Calculated properties

Ti3Co5 (Cmmm, No. 65), +0.5% uniaxial strain parallel to [001] / MACE-MPA-0 (machine-learned potential) / volume 12.3 Å³ per atom
KGeBiI6 (P312) / HSE06 hybrid DFT / volume 46.2 Å³ per atom
Cu3AsSe4 (Amm2, No. 38) / DFT (PBEsol) / volume 21.2 Å³ per atom
Pt3AuBi8 (R-3, No. 148) / PET-MAD-S 1.6 (machine-learned potential) / volume 26.4 Å³ per atom
MgGaAlS3Se (Cc, No. 9) / SOGGA / volume 22.2 Å³ per atom
Hg3ZnS4 (P-43m), P-42m order / HSE06 hybrid DFT / volume 24.4 Å³ per atom
Cs3YF6 (Fm-3m, No. 225) / r2SCAN meta-GGA / volume 24.5 Å³ per atom; vs expt.: Cs3YF6 (I4/mmm): volume 23.21 Å³/atom (diffraction)
L12 TiCo3 (Pm-3m, No. 221), +2.4% uniaxial strain parallel to [111] / DFT-LDA (remark: doubtful) / volume 10.8 Å³ per atom; vs expt.: unstrained TiCo3 (Pm-3m): volume 11.80 Å³/atom (diffraction)